First-principles data

crystal	space group	system	functional	result	measured
BaCaCoN2	C2/m	-	r²SCAN linear response	magnon velocity v$_{m}$ calculated by the linear-response method 30.0 km s⁻¹	-
LaOsRh2Si2	Cmmm	-	r2SCAN	magnetization M 0.0 μ_B/atom	-
Y2Mg5Pt5Sn3	P3m1	-	PBE	D$_{calc}$ 8.30 g/cm³; energy above the lowest-energy combination of other phases 71 meV per atom; cohesive energy 4.32 eV atom⁻¹; DOS(E$_{F}$) 0.46 per eV per atom	-
TlVF$_{6}$	R$\bar{3}$	-	r2SCAN	heat of formation -2.8 eV atom⁻¹	-
TlAsTe$_{2}$	Fd$\bar{3}$m	-	r²SCAN+rVV10	heat of formation -0.1 eV atom⁻¹	-
NaLiSe	Pnma	-	r2SCAN	magnetization M 0.0 μ_B/atom	-
rhombohedral caesium lead fluoride	-	-	HSE06+D3	computed minimum direct energy gap 4.79 eV; D$_{calc}$ 6.06 g/cm³; energy above the lowest-energy combination of other phases -18 meV per atom	CsPbF3 (Pm-3m): density 6 g/cm³
beta-Cu2P2O7	C2/m	-	r2SCAN	mean binding energy of lithium in the interstices 2.78 eV atom⁻¹; ΔV/V$_{0}$ on Li insertion 19.9 %; V$_{avg}$ for Li intercalation 2.78 V; lithium uptake in atoms per formula unit 1; energy of the Li-filled structure relative to competing phases 54 meV per atom	-
Cd$_{2}$P$_{3}$Cl	C2/c	-	r2SCAN	V/N 23 Å^3/atom	Cd2P3Cl (Cc): volume 22.13 Å³/atom (diffraction)
RaNiMn$_{2}$O$_{6}$	C2/m	-	r2SCAN	computed bandgap 1.8 eV	-
Rh$_{2}$Au$_{6}$Ga$_{3}$	Immm	without spin polarization	r2SCAN	computed bandgap 0.0 eV	-
BrCl (bromine(I) chloride)	Cmcm	-	HSE06	computed minimum direct energy gap 3.10 eV	-
TlHg2SbTe4	P-3m1	-	r²SCAN+rVV10	rigidity modulus 10 GPa; Young's modulus E 29 GPa	-
Ba$_{2}$CrWO$_{6}$	I4/mmm	-	r²SCAN+U	computed minimum direct energy gap 0.82 eV	-
TlAuS2	C2/c	-	r²SCAN+rVV10	rigidity modulus 8 GPa; Young's modulus E 23 GPa	-
RbScTiO$_{4}$	P$\bar{1}$	-	r²SCAN+rVV10	rigidity modulus 35 GPa; Young's modulus E 92 GPa	-